Computed values

Task: estimate the MS1 result for HgPb3S4 (P-43m).
Answer: formation energy -0.22 eV atom⁻¹

Task: estimate the MS1 result for LuAu₅ (F4̄3m).
Answer: mean density of states in a window of roughly ±0.2 eV centred on E_F 0.459 states/eV per atom

Q: What does WC give for GeO₂ (Pa3̄)?
A: The highest Γ-point phonon frequency of the simulation cell is 676.8 cm⁻¹.

Task: estimate the HSE result for Be₃ZnSe₄ (P4̄3m).
Answer: calculated band gap 3.59 eV

Task: estimate the EAM (force field) result for Mg₂ZrCu (P4/mmm) (remark: without LO-TO splitting).
Answer: ω_max(Γ) 311 cm⁻¹

Q: What does r2SCAN+SOC give for RhPtAl₂ (Cmmm)?
A: The formation energy is -1.05 eV atom⁻¹.

Task: estimate the DFT-LDA result for ordered HfSe₁.₅Te₀.₅ (P3m1) (-0.75% strain applied along the [11̄00] axis).
Answer: mean density of states in a window of roughly ±0.2 eV centred on E_F 0.195 states/eV per atom

Task: estimate the PBEsol on HSE06 bands + spin-orbit coupling result for Si₂CGe (I4̄2d) (biaxial ε_∥ = -2.25%, (001) plane).
Answer: spherically averaged electron mobility μ_n (300 K) 3125 cm²/(V s), average electron mobility in the strained plane at 300 K 3095 cm²/(V s), 300 K electron mobility, perpendicular to the plane of strain 3186 cm²/(V s), directionally averaged hole mobility at 300 K 105.7 cm²/(V s), μ_p (∥ strained plane, avg., 300 K) 105.0 cm²/(V s) and μ_h (300 K, perpendicular to the strained plane) 106.9 cm²/(V s)

Task: estimate the DD-r2SCANH result for CaMg₃O₄ (Cmmm).
Answer: calculated band gap 7.58 eV

Q: What does GGA-PBEsol give for BaAgSeF (P4/nmm) (+1% strain applied along the [100] axis)?
A: The lowest ω_opt(Γ) (< 0 if imaginary) is 53.28 cm⁻¹.

Q: What does PBEsol+DMFT give for Co2HfGe2 (I4/mmm)?
A: The max. long-lived d moment (PM state) is 0.194 μ_B, the largest instantaneous d-shell magnetic moment is 1.383 μ_B and the mass enhancement m*/m is 1.323.

Task: estimate the PET-OMAD-S (machine-learned potential) result for Cd5MgS4Te2 (Pmm2).
Answer: Hill shear modulus 15.20 GPa, isotropic Young's modulus in the Voigt–Reuss–Hill (VRH) scheme 41.46 GPa, highest Γ-point phonon frequency of the simulation cell 337.5 cm⁻¹, Poisson's ratio (Hill) 0.364, longitudinal sound velocity v_l (polycrystalline) 3.803 km/s and transverse sound velocity v_t of the polycrystalline aggregate 1.758 km/s

Q: What does r2SCAN+D3(BJ) give for TaNSe (R3̄m) (remark: doubtful: the gap is so narrow that the bands may be inverted)?
A: The hole effective mass m_h* harmonically averaged over directions is 0.431 m0.

Task: estimate the r²SCAN result for Mg2AuZn3 (R-3m).
Answer: resistivity ρ at 300 K 9.5 μΩ cm

Task: estimate the r2SCAN+D3(BJ)-ATM result for Ag₂SiTeO₆ (R3).
Answer: calculated lowest direct bandgap 1.269 eV

Q: What does r²SCAN give for Cu2HgSiSe2Te2 (Fmm2) (remark: without LO-TO splitting)?
A: The ω_max(Γ) is 377 cm⁻¹.

Task: estimate the r²SCAN result for IrRhCdPb (F4̄3m).
Answer: mean density of states in a window of roughly ±0.2 eV centred on E_F 0.657 states/eV per atom and mean Fermi velocity ⟨v_F⟩ 3.626 10⁵ m/s

Task: estimate the PET-OMat-S (machine-learned potential) result for TiCrRu₅Ir (Amm2) (pressurized to 8 GPa).
Answer: cell volume per atom 13.5 Å³/atom

Task: estimate the r²SCAN result for ordered Zn₀.₅Cd₀.₅SnP₁.₅As₀.₅ (P1) (biaxial ε_∥ = -1%, (001) plane) (remark: without LO-TO splitting).
Answer: ω_max(Γ) 344 cm⁻¹

Task: estimate the PET-OMAD-S (machine-learned potential) result for Al₃Au₂Zn (P4/mmm) (remark: without LO-TO splitting).
Answer: ω_max(Γ) 338 cm⁻¹

Q: What does GGA-PBEsol give for ordered AuInTe₀.₅Se₁.₅ (P1)?
A: The cell volume per atom is 26.9 Å³/atom.

Task: estimate the HSE06+D3 result for ZrSe₂I₂ (C2/m).
Answer: calculated band gap 2.01 eV

Q: What does MS-B86bl give for HfVS2Se2 (C2/m) (remark: doubtful: it includes the strain energy of another functional's geometry)?
A: The formation energy is -1.03 eV atom⁻¹.

Q: What does GFN1-xTB (tight binding) give for ordered Ga₀.₂₅Al₀.₇₅As₀.₇₅Sb₀.₂₅ (Pmm2)?
A: The cell volume per atom is 23.1 Å³/atom.

Task: estimate the r²SCAN result for ordered PbHf₀.₅Zr₀.₅O₃ (Imm2).
Answer: calculated band gap 2.01 eV

Q: What does MS1 give for BeTe (F-43m) (+0.75% shear strain between [110] and [001])?
A: The calculated band gap is 2.40 eV.
In the lab, unstrained BeTe (zincblende, F-43m) shows a band gap of 2.7 eV.

Task: estimate the r²SCAN result for ordered Ba₀.₅Sr₀.₅AgP (P3̄m1) (biaxial ε_∥ = -3.6%, (0001) plane).
Answer: cell length a 4.295 Å, length of lattice vector c 8.862 Å, mass density 5.896 g/cc, ⟨d_NN⟩ 2.760 Å, shortest Ba–neighbor distance in the first coordination shell 3.392 Å and maximum distance from Ba to its first-shell neighbors 3.404 Å

Task: estimate the r2SCAN+D3(BJ) result for Te₂AsPSe (C2/m) (remark: doubtful).
Answer: hole effective mass m_h* harmonically averaged over directions 0.248 m0

Q: What does SCAN+rVV10 give for Ca₂Pd₂Cu (Immm) (remark: doubtful: it includes the strain energy of another functional's geometry)?
A: The formation energy is -0.59 eV atom⁻¹.

Q: What does r²SCAN give for rock-salt SnTe (Fm-3m) (+1% uniaxial strain along [110])?
A: The cell volume per atom is 32.4 Å³/atom.
In the lab, unstrained SnTe (Fm-3m) shows a volume of 31.11 Å³/atom (diffraction).

Q: What does HSE give for ZnHgAl (P4/nmm) (remark: doubtful)?
A: The mean density of states in a window of roughly ±0.4 eV centred on E_F is 0.260 states/eV per atom.

Q: What does PET-OMat-S (machine-learned potential) give for ordered Ba₀.₅Sr₀.₅W₀.₅Mo₀.₅O₄ (I4̄)?
A: The bulk modulus is 58 GPa.